Simulation summary

Calculations on WTaSSe3 (Pm) with LDA+SOC yield a near-Fermi-level density of states (DOS, window half-width ≈ 0.4 eV) of 0.360 states/eV per atom.

With r2SCAN meta-GGA, we obtain for SrS2 (I4/mcm) a unit-cell edge length a of 6.128 angstrom and a unit-cell parameter c of 7.683 angstrom. Experimentally, it has a = 6.095, c = 7.616 Å (cell quoted from ICSD entry 642).